Calculated properties

Formula	Symmetry	Case	experiment	Functional	Remark	Result
2H-ScCuO2	P63/mmc	-	ScCuO2 (3-layer polytype, R-3m): optical gap = 3.88 eV (powder, UV-vis absorption spectra)	rev-vdW-DF2	-	computed direct band gap 2.218 eV
zinc blende ZnS	-	-	band gap = 3.68 eV (zinc blende, direct, bulk)	GW (G0W0@PBEsol)	-	computed energy band gap 3.37 eV
NbIr	P4/mmm	-	-	PET-OMAD-S (machine-learned potential)	without LO-TO splitting	highest Γ-point phonon frequency 207 cm⁻¹
LiO3Br	R3m, no. 160	-	-	DFT-PBE	without LO-TO splitting	highest Γ-point phonon frequency 752 cm⁻¹
CaSiO3	R-3c, no. 167	-	CaSiO3 (P-1): volume = 12.18 Å³/atom (diffraction)	DFT-r2SCAN	-	volume 13.8 Å³ per atom
CuIr	P4/mmm	-	-	DFT-r2SCAN	without LO-TO splitting	highest Γ-point phonon frequency 246 cm⁻¹
BeCdZnTe3	P3m1	-	-	PET-OMAD-S (machine-learned potential)	-	bulk modulus 47 GPa
HfTaC2	P4/mmm, no. 123	-	-	DFT-PBEsol	-	bulk modulus 297 GPa
CaNi2Si2	I4/mmm, no. 139	-	-	DFT-r2SCAN	-	ρ × λ parallel to the c axis 11.28 10⁻¹⁶ Ω m²
fcc Ir	Fm-3m, no. 225	-	volume = 14.15 Å³/atom (diffraction)	GFN1-xTB (tight binding)	-	volume 15.2 Å³ per atom
CsCl-type ScCd	-	-	-	PET-OMAD-S (machine-learned potential)	without LO-TO splitting	highest Γ-point phonon frequency 175 cm⁻¹
rutile SnO2	-	at 4 GPa	SnO2 (P42/mnm): band gap = 3.5 eV (n-type electrode)	HSE06@PBE	-	computed direct band gap 2.931 eV